DFT results

r²SCAN gives cubic BaSrCdMoO6 (F-43m) (on the lattice of BaSrZnMoO6) (remark: without LO-TO splitting) a maximum zone-center phonon frequency (no LO-TO splitting) of 932 cm⁻¹.

HSE gives orthorhombic Cd2SnO4 (Pbam) (+0.75% uniaxial strain along [001]) a calculated smallest direct gap of 2.096 eV.

r2SCAN-L predicts that trigonal Be4Zn4S7Se (P3m1) (remark: doubtful: it includes the strain energy of another functional's geometry) has an E_f of -1.0 eV per atom.

SevenNet-l3i5 (machine-learned potential) predicts that tetragonal NaInGeO4 (I-4) has a c44 of 27.12 GPa, a Voigt-Reuss-Hill Poisson ratio ν_VRH of 0.319, a polycrystalline P-wave velocity of 4.114 km/s, a S-wave velocity of the polycrystalline material of 2.121 km/s and a Debye temperature (elastic) of 275.7 K.

GGA-PBEsol gives trigonal Lu2O3 (P-3m1) (at 8 GPa) a static relative permittivity of 17. When Lu2O3 (Ia-3) at ambient pressure is measured, the static permittivity is 12.9 (polycrystal, 298 K).

r²SCAN predicts that monoclinic MgSiO3 (C2/m) (+2.4% biaxial strain in the (001) plane, other dimensions held) has a calculated smallest direct gap of 5.329 eV. Experimentally, unstrained MgSiO3 (enstatite, Pbca) has a band gap of 8.8 eV (300 K, normal-incidence specular reflectance).

r2SCAN+D3(BJ) predicts that trigonal Re3SnS6Se2 (P3m1) has a crystallographic density D_x of 7.137 g/cm^3, a mean nearest-neighbour distance of 2.454 Å, a unit cell dimension a of 3.383 Å, a c-axis length of 24.12 Å and an average distance from the Re site to its 6 nearest neighbors of 2.436 Å.

HSE06+BSE gives trigonal CdTiTeO6 (P312) (on the lattice of MgTiTeO6) a binding energy of the lowest zero-momentum exciton of 0.675 eV, a first bright exciton energy E_X of 3.615 eV and a refractive index at 589 nm including excitonic effects of 2.199.

HSE predicts that La2ZnHgHf2As6 (Pm) has an electronic density of states near the Fermi level (within about 0.4 eV) of 0.097 states/eV per atom.

HSE06+D3(BJ) gives 1T-PtSe2 (P-3m1) (remark: doubtful: it relaxed to a cell whose proportions differ from the given one's by over 8%) a V/N of 19 Å³ per atom. In the lab, PtSe2 (P-3m1) shows a volume of 20.18 Å³/atom (diffraction).

r2SCAN+SOC gives hexagonal MgPd2Cd3 (P6/mmm) an E_f of -0.2 eV per atom.

PBEsol on HSE06 bands with spin–orbit coupling predicts that BAl2P2As (I-4m2) has a one-third of the trace of the electron mobility tensor at 300 K of 421.2 cm² V⁻¹ s⁻¹, an in-plane (basal) electron mobility at 300 K of 586.1 cm² V⁻¹ s⁻¹, an electron mobility along the c axis at 300 K of 91.24 cm² V⁻¹ s⁻¹, a Tr(μ_h)/3 at T = 300 K of 416.0 cm² V⁻¹ s⁻¹, a hole mobility perpendicular to the c axis at 300 K of 434.6 cm² V⁻¹ s⁻¹ and a c-axis hole mobility at 300 K of 378.6 cm² V⁻¹ s⁻¹.

GGA-PBEsol gives rhombohedral In2Ga3As4Sb (R3m) a lowest q = 0 optical phonon frequency ν_opt (minus sign if imaginary) of 32.59 cm⁻¹.

PET-OMat-S (machine-learned potential) gives zircon-type YVO4 an average κ_L at 300 K of 7.012 W/m·K, a lattice thermal conductivity perpendicular to the c axis at 300 K of 5.859 W/m·K, a phonon thermal conductivity along the c-axis at 300 K of 9.316 W/m·K and an average κ_L at 300 K (isotopically pure) of 7.023 W/m·K. In experiments on it, the thermal conductivity is 12.1 W/(m K) (along c, 295 K, quasi-one-dimensional flash method), the thermal conductivity is 8.9 W/(m K) (in the basal plane, 295 K, quasi-one-dimensional flash method) and the thermal conductivity is 9.5 W/(m K) (single crystal, along c, undoped, approximate literature average).

HSE predicts that trigonal Ni2Ga2Sn (P-3m1) (-3% biaxial strain in the (0001) plane) has an electronic density of states near the Fermi level (within about 0.2 eV) of 0.190 states/eV per atom, an E_strained − E_unstrained of 20.84 meV/atom and an avg. in-plane stress (+ = tension) of -7.732 GPa.

PET-OMat-S (machine-learned potential) predicts that monoclinic Ag3As11 (Cm) has a lowest q = 0 optical phonon frequency ν_opt (minus sign if imaginary) of 36.95 cm⁻¹.

PBEsol+D3(BJ) predicts that rhombohedral MgZn4S3Se2 (R3m) (+1.2% uniaxial strain along [1-100]) has a V/N of 21 Å³ per atom.

GGA-PBEsol gives orthorhombic MoWSi4 (Cmmm) (on the lattice of MoWGe4) (remark: without LO-TO splitting) a maximum zone-center phonon frequency (no LO-TO splitting) of 363 cm⁻¹.

PET-OMat-S (machine-learned potential) predicts that W6PtGa (Pm-3) has a polycrystalline P-wave velocity of 4.697 km/s, a S-wave velocity of the polycrystalline material of 2.400 km/s and a Debye temperature (elastic) of 318.7 K.

GGA-PBEsol gives SrHfO3 (Cmcm) a lowest q = 0 optical phonon frequency ν_opt (minus sign if imaginary) of 56.64 cm⁻¹.

GGA-PBEsol gives monoclinic AlNbO4 (P2/c) an average high-frequency dielectric constant of 5.051 and a directionally averaged long-wavelength refractive index of 2.247.

DFT-LDA predicts that tetragonal HgZn8 (I4/mmm) has an electronic density of states near the Fermi level (within about 0.2 eV) of 0.319 states/eV per atom.

GGA-PBEsol predicts that tetragonal InTaO4 (I41/a) has a calculated smallest direct gap of 2.591 eV.

DFT-LDA gives cubic Cu3Ge (Pm-3m) a c44 of 62.20 GPa, a Voigt-Reuss-Hill Poisson ratio ν_VRH of 0.355, a polycrystalline P-wave velocity of 5.034 km/s, a S-wave velocity of the polycrystalline material of 2.389 km/s and a Debye temperature (elastic) of 350.2 K.